| Crystal | Space group | System | lab value | Theory | Remark | ω_max(Γ) [cm-1] |
|---|---|---|---|---|---|---|
| GaAlBP3 | Imm2 | at the lattice parameters of GaAlBAs3 | - | MACE-MPA-0 (machine-learned potential) | without LO-TO splitting | 488 |
| Al5N2As3 | R3m | - | - | DFT (PBEsol) | without LO-TO splitting | 668 |
| CaC2-type barium peroxide | - | [001] axis strained by +1.5%, remaining dimensions unchanged | unstrained BaO2 (I4/mmm): highest zone-centre phonon = 843 cm⁻¹ (powder, Raman) | r²SCAN+D3(BJ)-ATM | without LO-TO splitting | 900 |
| Ti6InSb2 | P-62m | - | - | DFT (PBEsol) | without LO-TO splitting | 311 |
| Cs2CdTe2 | Ibam | - | - | PET-MAD-S 1.6 (machine-learned potential) | without LO-TO splitting | 152 |
| RhNiSi4 | R-3m | - | - | DFT (PBEsol) | without LO-TO splitting | 378 |
| Pd3AgCu2 | P-3m1 | shear strain of +2.4% between the [11-20] and [0001] directions | - | PET-OMat-S (machine-learned potential) | without LO-TO splitting | 234 |
| TiMoCu | P4/nmm | - | - | PET-OMat-S (machine-learned potential) | without LO-TO splitting | 283 |
| Al2B2AsP3 | Pm | - | - | DFT (r2SCAN) | without LO-TO splitting | 691 |
| CaAg4Sb2 | R-3m | - | - | PET-OMAD-S (machine-learned potential) | without LO-TO splitting | 170 |
| HfZrAuAg | P4mm | - | - | DFT (PBEsol) | without LO-TO splitting | 196 |
| schiavinatoite (BNbO4) | - | - | - | DFT (r2SCAN) | without LO-TO splitting | 985 |